First-principles data

DFT (PBEsol) run on CuSi [Immm] finished: formation enthalpy = 0.00 eV atom⁻¹
B3PW91 run on Tl2PdF3Br [Amm2] finished: theoretical direct band gap = 3.222 eV
DFT (PBEsol) run on Al4ZrTiO10 [Amm2] finished: directionally averaged hole effective mass (harmonic mean) = 1.078 m₀
HSE06 hybrid DFT run on W3Pt [Pm-3n] finished: formation enthalpy = 0.07 eV atom⁻¹
r2SCAN-L run on ReTe2Cl12 [P-1], +2.4% uniaxial strain along [001], other dimensions held finished: largest local magnetic moment (spin contribution) = 2.220 Bohr magnetons
r2SCAN meta-GGA run on BaPtBiO6 [P312] finished: cell length a = 5.459 Å, cell length c = 5.752 Å, theoretical density = 7.130 g/cc, mean nearest-neighbor separation = 2.075 Å
MACE-MPA-0 (machine-learned potential) run on MnZn3Pt12 [Im-3m] finished: formation enthalpy = -0.34 eV atom⁻¹
DFT-LDA run on InAl5P3Sb3 [P3m1], ε_biax = +1.6% in the (0001) plane finished: density of states N(E) averaged over approximately E_F ± 0.4 eV = 0.055 states/eV per atom
r2SCAN+rVV10 run on CsLuCl2Br2 [R3m], at 1.5 GPa finished: theoretical direct band gap = 4.918 eV
vdW-DF-cx run on Mg3Pd4Ga2 [P-3m1] (remark: doubtful: it includes the strain energy of another functional's geometry) finished: formation enthalpy = -0.62 eV atom⁻¹
DFT (PBEsol) run on Fe2CoAlC [P4/mmm], at 6 GPa finished: volumetric strain = -2.462 %
r2SCAN meta-GGA run on Sc3CoPt2 [P4/mmm], at 12 GPa (remark: doubtful) finished: largest local magnetic moment (spin contribution) = 1.379 Bohr magnetons
DFT-LDA run on nickel ditelluride (NiTe2) [P63/mmc] finished: mean atomic volume = 22.6 Å^3/atom; vs experiment: NiTe2 (P-3m1): volume 22.94 Å³/atom (diffraction)
r2SCAN meta-GGA run on Ir4Mn [C2/m], at 8 GPa finished: density of states N(E) averaged over approximately E_F ± 0.4 eV = 0.775 states/eV per atom, largest local magnetic moment (spin contribution) = 3.458 Bohr magnetons
PET-OMat-S (machine-learned potential) run on SnSi8C [R3m] finished: C44 = 32.07 GPa, VRH Poisson's ratio = 0.293, estimated Vickers hardness (empirical correlation) = 5.876 GPa, isotropic aggregate V_P = 6.641 km/s, polycrystalline shear wave velocity = 3.596 km/s, θ_D from the mean sound velocity = 443.0 K
DFT (PBEsol) run on Li2HPS4 [P1], -2% uniaxial strain along [100] finished: theoretical direct band gap = 2.693 eV
r2SCAN+D3(BJ) run on C16H4F6P2Se2 [P-1], at 6 GPa (remark: doubtful: the cell isn't fully relaxed) finished: directionally averaged hole effective mass (harmonic mean) = 1.373 m₀
DFT (PBEsol) run on AlB5N6 [P3m1], at 3 GPa finished: cell length a = 2.630 Å, cell length c = 13.12 Å, theoretical density = 3.487 g/cc, mean nearest-neighbor separation = 1.571 Å, shortest B–neighbor distance in the first coordination shell = 1.523 Å, first-shell B bond distance (max.) = 1.609 Å
PET-MAD-S 1.6+D3(BJ) (machine-learned potential) run on tetradymite-type Sb2SeTe2, [1-100], [0001] shear strain component = +3.6% finished: E_strain = 1.888 meV atom⁻¹, shearing stress (τ) = 0.522 GPa
AM05 run on CuAg [Pmma] (remark: doubtful) finished: mean Fermi velocity ⟨v_F⟩ = 9.319 10⁵ m/s
HISS run on WMn2InB4 [Pmmm] finished: magnetization M = 0.74 μ_B/atom
PET-OMat-S (machine-learned potential) run on Zr3Ti3Sn2Ge [P-62m] finished: formation enthalpy = -0.58 eV atom⁻¹
rVV10 run on SnW3S7Te [P3m1] finished: formation enthalpy = -0.52 eV atom⁻¹
rev-vdW-DF2 run on HfRuI6 [P-31m] (remark: without LO-TO splitting) finished: maximum zone-center phonon frequency (no LO-TO splitting) = 199 cm^-1